[DFT (r2SCAN)] PtGeS in Pmn2₁: ε(0) = 21.1
[hybrid DFT (HSE06)] Ba₃SiO in P6₃/mmc: computed bandgap energy = 0.46 eV [experiment: Ba3SiO (orthorhombic inverse perovskite, Pnma): band gap = 0.62 eV (ceramic, 300 K, diffuse reflectance)]
[DFT (r2SCAN)] Na₂Ca₅I₁₂ in P1̄: magnetization M = 0.00 Bohr magnetons per atom
[a calculation of masses (PBEsol's bands fitted to HSE06's, with spin-orbit coupling)] 2H-molybdenum sulfide selenide: assured electron density-of-states effective mass (HSE06) = 1.94 mₑ